Computed values

Crystal  Symmetry  Case  Theory  Remark  Result  experiment
ordered Sn0.75Ge0.25O2  P-4m2  -  HISS+SOC  -  computed band gap Eg 3.9 eV  -
YGaN2  P3m1  -  PET-OMat-S (machine-learned potential)  -  bulk modulus K 120 GPa  -
Hf3BN2  Immm  -  PBEsol  -  computed band gap Eg 0.0 eV  -
rhombohedral BaTiO3  R3m  +0.8% biaxial strain in the (11-20) plane  r2SCAN  -  a-axis lattice constant 5.710 Å; unit cell dimension c 7.050 Å; density 5.869 g/cm3; nearest-neighbor distance averaged over all atoms 2.048 Å; shortest bond length from Ti to its first coordination sphere 1.862 Å; longest Ti bond length in the first coordination shell 2.206 Å  unstrained BaTiO3 (R3m): a = 5.657, c = 6.957 Å (diffraction); unstrained BaTiO3 (tetragonal, P4mm): density = 6.06 g/cm³ (single crystal, 299 K)
kesterite copper zinc germanium sulfide  -  (110) biaxial strain, ε∥ = +3%, ε⊥ = 0  PBE0-1/3  -  computed band gap Eg 3.2 eV  unstrained Cu2ZnGeS4 (I-4): band gap = 2.11 eV (10 K, optical transmission)
Hf2SnSSe5  Cm  -  PET-OMat-S+D3(BJ) (machine-learned potential)  -  minimum optical phonon frequency ω_min at the Γ point (imaginary modes negative) 40.65 1/cm  -
palladium telluride (Pd8Te)  I4/mmm  -  optB88-vdW  -  computed band gap Eg 0.0 eV  -
cesium copper carbide (CsCuC2)  P4/mmm  -  B3LYP+SOC  -  c44 1.10 GPa; Poisson's ratio (Voigt–Reuss–Hill average) 0.299  -
CaSF6  C2  -  PBEsol  -  density 2.719 g/cm3; nearest-neighbor distance averaged over all atoms 1.855 Å; a-axis lattice constant 5.902 Å  -
tantalum hafnium tin selenide (Ta2HfSnSe8)  C2/m  -  LDA  doubtful: it includes the strain energy of another functional's geometry  enthalpy of formation -0.8 eV atom⁻¹  -
FeP  Cmcm  -  PET-MAD-S 1.6 (machine-learned potential)  -  minimum optical phonon frequency ω_min at the Γ point (imaginary modes negative) 48.53 1/cm  -
Zn5CdTe6  P31m  -  PBEsol  -  electron effective mass m* 0.08 m0  -
Hf2TiTe3H6  Cm  -  LDA  doubtful: it includes the strain energy of another functional's geometry  energy of mixing ΔE_mix (reference states: HfTeH2 and TiTeH2, both in space group R3m) 12.43 meV atom⁻¹  -
lanthanum indium selenide (LaInSe2)  Pmn21  -  HSE06  -  enthalpy of formation -1.5 eV atom⁻¹  -
barium strontium niobium oxide (Ba2SrNb2O8)  R-3m  -  PET-MAD-S 1.6+D3(BJ) (machine-learned potential)  -  volume per atom 17 A^3/atom  -
Nb4AuC2S  P-6m2  -  PBEsol+DMFT  -  largest lasting magnetic moment of any d shell in the paramagnetic regime 0.072 Bohr magnetons; largest equal-time local magnetic moment of any d shell 1.694 Bohr magnetons; quasi-particle mass in units of the bare band mass 1.078  -
rhodium palladium nickel germanide (RhPdNi2Ge2)  P4mm  -  PBEsol  -  bulk modulus K 204 GPa  -
scheelite strontium tungstate  I41/a  -  LDA  -  enthalpy of formation -3.0 eV atom⁻¹  formation enthalpy = -1639.7 kJ/mol (tetragonal, 298 K)
Rh-Pt-Cu-Al compound Rh2PtCuAl4  C222  -  PBEsol  -  volume per atom 14 A^3/atom  -
PtSSe  Pmn21  -  HSE06  -  computed band gap Eg 1.0 eV  -
ordered Hf0.5Zr0.5S0.75Se1.25  P3m1  -  rVV10  -  minimum optical phonon frequency ω_min at the Γ point (imaginary modes negative) 15.63 1/cm  -
KTO (KTaO3)  R-3  -  PBEsol  -  density 5.906 g/cm3; nearest-neighbor distance averaged over all atoms 2.074 Å; a-axis lattice constant 5.431 Å; unit cell dimension c 17.70 Å; minimum Ta–neighbor distance d_min 1.936 Å  KTaO3 (cubic perovskite, Pm-3m): density = 7.022 g/cm³ (calculated from crystal structure)
ordered PdTe0.75Se1.25  P3m1  -  PBEsol  -  bulk modulus K 75 GPa  -
NaMnCl3  R-3  +3% biaxial strain in the (11-20) plane  SevenNet-l3i5 (machine-learned potential)  without LO-TO splitting  maximum zone-center phonon frequency (no LO-TO splitting) 229 1/cm  -
ordered Ba0.5Ca0.5  P4/mmm  -  HISS  -  volume per atom 57 A^3/atom  -
GaSc2Au  Fm-3m  -  WC  doubtful  average Fermi velocity 3.077 10⁵ m/s  -
aluminum antimonide (AlSb)  -  +2% [110] uniaxial strain  PBEsol  without LO-TO splitting  maximum zone-center phonon frequency (no LO-TO splitting) 311 1/cm  unstrained AlSb (F-43m): highest zone-centre phonon = 319 cm⁻¹ (infrared reststrahlen reflectivity)
brownmillerite barium indate  -  -  r2SCAN+D3(BJ)-ATM  -  computed minimum direct band gap 1.418 eV  optical gap = 2.94 eV (at an unstated temperature, by diffuse reflectance spectroscopy, on a polycrystal)
Mg-Gd-Cu compound MgGdCu2  Fm-3m  -  SevenNet-l3i5 (machine-learned potential)  -  speed of sound (longitudinal, polycrystalline) 3.794 km s⁻¹; polycrystalline shear wave velocity 1.860 km s⁻¹; elastic Debye temperature θD 234.7 K  -
Pd-Cd compound Pd5Cd  P2/m  -  LDA  -  D(E) averaged from about 0.4 eV below to about 0.4 eV above EF 1.087 states/eV per atom  -
potassium lanthanum oxide (KLaO2)  P63/mmc  -  LDA  -  volume per atom 18 A^3/atom  KLaO2 (R-3m): volume = 18.49 Å³/atom (diffraction)
Ca-Pt-Ga compound Ca2Pt2Ga  Immm  -  HSE06  -  D(E) averaged from about 0.2 eV below to about 0.2 eV above EF 0.329 states/eV per atom; VRH shear modulus G 38.38 GPa; Young's modulus (Voigt–Reuss–Hill average) 99.71 GPa; Poisson's ratio (Voigt–Reuss–Hill average) 0.299; speed of sound (longitudinal, polycrystalline) 3.994 km s⁻¹; polycrystalline shear wave velocity 2.138 km s⁻¹  -